Crystal & Symmetry & Case & Functional & Remark & Result & expt. \\
\hline
TiW2SnS8 & C2/m & - & GGA-PBE & - & density of states N(E) averaged over approximately E$_F$ ± 0.4 eV 0.416 states/eV per atom; maximum phonon frequency at Γ (simulation cell) 362.2 cm⁻¹ & - \\
AlHfN$_2$F & P-6m2 & - & PET-MAD-S 1.6 (machine-learned potential) & - & atomic volume 11.3 Å3/atom & - \\
Ga$_4$PN$_3$ & P-43m & - & PET-MAD-S 1.6 (machine-learned potential) & - & E$_f$ -0.43 eV per atom & - \\
alpha-ThSi2-type strontium disilicide (110) & - & 7.8 Å thick layer & PBEsol+D3(BJ) & - & density of states N(E) averaged over approximately E$_F$ ± 0.2 eV 0.490 states/eV per atom & - \\
RbBiO$_2$ (001) & C2/c & 7.6 Å thick layer & r2SCAN+D3(BJ) & - & surface formation energy 0.45 J m-2 & - \\
BaSnGe$_2$ & Cmcm & - & LDA & - & density of states N(E) averaged over approximately E$_F$ ± 0.4 eV 0.356 states/eV per atom; excess enthalpy over a mechanical mixture of P63/mmc BaSn$_3$ and P63/mmc BaGe$_3$ 30.55 meV per atom & - \\
MoNbSe$_4$ & P-6m2 & - & rev-vdW-DF2 & - & density of states N(E) averaged over approximately E$_F$ ± 0.4 eV 0.401 states/eV per atom & - \\
ordered Ga$_{0.75}$Al$_{0.25}$P & P3m1 & $\mathrm{Si_{Ga}}$ defect (site 2 of 3), doped with 8.33% silicon & LDA & - & theoretical largest gap near E$_F$ 0.951 eV; theoretical HOMO-LUMO gap 0.000 eV & - \\
MoCrAl & I4mm & - & r²SCAN & doubtful & density of states N(E) averaged over approximately E$_F$ ± 0.2 eV 0.814 states/eV per atom; mean magnitude of the group velocity on the Fermi surface 3.103 10⁵ m/s & - \\
C54 RuAl$_2$ & - & neutral $\mathrm{V_{Al}}$ defect, 24 atoms per supercell & GGA-PBEsol & - & mean outward displacement of first-shell atoms from the defect site -0.080 angstrom; maximum host-atom displacement 0.276 angstrom & - \\
CoCuTe$_4$ & P2$_1$/c & - & vdW-DF & - & density of states N(E) averaged over approximately E$_F$ ± 0.4 eV 0.400 states/eV per atom & - \\
Cr & Im-3m & - & r²SCAN & doubtful & atomic volume 11.2 Å3/atom & volume = 11.99 Å³/atom (diffraction) \\
PtNiSi$_2$ (100) & Pmn2$_1$ & 10.5 Å thick layer & MACE-MPA-0 (machine-learned potential) & - & surface formation energy 1.63 J m-2 & - \\
Ni$_3$Al$_4$ (001) & C2/m & 13.6 Å thick layer & GGA-PBEsol & - & density of states N(E) averaged over approximately E$_F$ ± 0.2 eV 0.505 states/eV per atom & - \\
monoclinic gallium(III) oxide (100) & - & 17.9 Å thick layer & r2SCAN+rVV10 & - & ionisation energy 7.40 eV & - \\
AgAlTe2 & I-42d & - & GGA-PBEsol & - & atomic volume 29.9 Å3/atom & volume = 29.31 Å³/atom (diffraction) \\
MoRuSi (110) & F-43m & 4.1 Å thick layer & GGA-PBEsol & - & surface formation energy 2.56 J m-2 & - \\
ordered Sn$_{0.05}$Ge$_{0.05}$Si$_{0.9}$ & Cm & - & LDA & doubtful: it includes the strain energy of another functional's geometry & E$_f$ 0.04 eV per atom & - \\
hafnium digermanide (001) & Cmcm & 7.5 Å thick layer & GGA-PBEsol & - & average distance from each atom to its closest neighbor 2.626 angstrom; film thickness measured between the outermost atomic centers 5.836 angstrom; minimum distance between any two atoms 2.540 angstrom & - \\
MoSi$_3$C$_4$ (11-20) & P3m1 & 4.6 Å thick layer & revPBE & - & ionisation energy 4.88 eV & - \\
fcc palladium & - & neutral $\mathrm{Pd_{i}}$ defect, 27 atoms per supercell & GGA-PBEsol & doubtful & density of states N(E) averaged over approximately E$_F$ ± 0.4 eV 1.482 states/eV per atom & - \\
ordered W$_{0.5}$Mo$_{0.5}$O$_2$ & - & $\mathrm{Cr_{Mo}}$ defect in a sheet, sublattice concentration 1/6 & r²SCAN & doubtful & electron affinity 5.88 eV & - \\
alpha-quartz silica & P3$_1$21 & - & LAK & - & theoretical largest gap near E$_F$ 6.174 eV; theoretical HOMO-LUMO gap 6.174 eV & band gap = 9.0 eV (quartz, approximate) \\
InGaNAs (11-20) & P3m1 & 5.6 Å thick layer & GGA-PBEsol & - & electron affinity 4.68 eV & - \\